Calculated properties

crystal; symmetry; case; method; remark; result; measured
As1 S3 Sc4; I4/mmm, #139; -; BEEF-vdW; -; mean density of states in a window of roughly ±0.2 eV centred on E_F 0.507 states/eV per atom; -
Hg1 Mg1 Pb2 S2 Se2; P2/m, #10; -; MACE-MPA-0 (machine-learned potential); -; Debye temperature from elastic constants 190.7 K; -
(1 0 1)-oriented C2 N1 Ti6 surface; P42/mnm, #136; 8.7 Å slab; DFT-LDA; -; vacuum work function 3.59 eV; -
Cl1 Cu1 I1 Na1; P3m1, #156; neutral missing copper atom (v_Cu), 36-atom supercell, referenced to the pure elements; N12; doubtful: it includes the strain energy of another functional's geometry; formation energy E_f 0.00 eV; -
Ag6 Au3 In2; -; (001)-oriented slab, slab thickness of about 10 Å, indexed in the ordered cell, Ag atoms nearest the surface replaced with Co; HSE06 hybrid DFT; -; net magnetization 0.35 Bohr magnetons per atom; -
PtTeCl2; P21/m; Se substituting for Cl (1-fold site), 1 in 16; r2SCAN+rVV10; -; "net magnetic moment of the simulation cell (spin only) 1 μB; maximum site-projected spin moment 0.411 μB"; -
(1 0 0)-oriented F6 La1 Na1 Rb2 surface; I4/m, #87; 9.5 Å slab; HSE06 hybrid DFT; -; calculated lowest direct bandgap 6.436 eV; -
dicobalt germanide (Co2Ge); P4/nmm, #129; -; r2SCAN meta-GGA; -; "mean density of states in a window of roughly ±0.2 eV centred on E_F 0.700 states/eV per atom; electron spin polarization in an energy window around E_F -34.98 %; maximum site-projected spin moment 1.458 μB"; -
Sb4In2SeS7Cl2; P1; -; HSE06 hybrid DFT; doubtful: it includes the strain energy of another functional's geometry; E_mix (ref. Sb2InSe4Cl and Sb2InS4Cl, both C2/m) 6.641 meV/atom; -
(0 0 1)-oriented As1 Bi1 Sr1 surface; Cmcm, #63; 10.8 Å slab; HSE06 hybrid DFT; doubtful: it includes the strain energy of another functional's geometry; γ_surf 0.43 J/m2; -
(1 0 0)-oriented Al2 Ga1 In1 P4 surface; I-42m, #121; 5.6 Å slab; HSE06 hybrid DFT; -; E_vac − E_CBM 3.92 eV; -
(1 1 0)-oriented Ag1 Au1 Mn1 surface; I4mm, #107; 4.7 Å slab; HSE06 hybrid DFT; -; net magnetization 1.58 Bohr magnetons per atom; -
C4 Ga1 O4 Sc3 Y4; Pm, #6; -; r2SCAN meta-GGA; -; mean atomic volume 15.1 A^3/atom; -
SrGa2Al; Pnma; -; GGA-PBEsol; -; formation enthalpy -0.43 eV per atom; -
Al2 Br6 Pb1; R3, #146; -; MACE-MPA-0+D3(BJ) (machine-learned potential); -; largest normal-mode wavenumber at the simulation cell's Brillouin-zone center 480.8 cm⁻¹; -
WMoCr; -; (100) film, about 9 Å thick (on the ordered crystal's own axes), with Mn for the outermost Cr; r2SCAN meta-GGA; -; calculated energy band gap 0.00 eV; -
KAs; P212121; (001) surface, 5.8 Å film; WC; -; IP 1.59 eV; -
(0001)-oriented Ag2 Pt3 surface; R-3m, #166; 11.7 Å slab; rev-vdW-DF2; -; vacuum work function 6.16 eV; -
(11-20)-oriented Bi1 O12 Sc6 surface; R-3, #148; 9.4 Å slab; GGA-PBEsol; -; vacuum work function 5.62 eV; -
(11-20)-oriented Ba1 Co1 F6 surface; R-3m, #166; 3.6 Å slab; GGA-PBEsol; doubtful; γ_surf 0.25 J/m2; -
tetragonal KN3; I4/mcm; -; DFT-LDA; -; mean atomic volume 14.7 A^3/atom; volume 16.62 Å³/atom (diffraction)
Ga2 S1 Te1; -; substitutional tin on the gallium site (Sn_Ga) (next to 1 Ga and 3 Te) in a sheet, on 1 of 18 sublattice sites; HSE06 hybrid DFT; doubtful: it includes the strain energy of another functional's geometry; substitutional energy 1.63 eV; -
cadmium iodide (CdI2); P-3m1, #164; 2D form, 2-layer slab; rVV10; -; IP 6.39 eV; -
S2 Se6 Ta1 W3; P-6m2, #187; substitutional phosphorus on the selenium site (P_Se) (site 1 of 3), on 1 of 18 sublattice sites; rVV10; -; substitutional energy 1.18 eV; -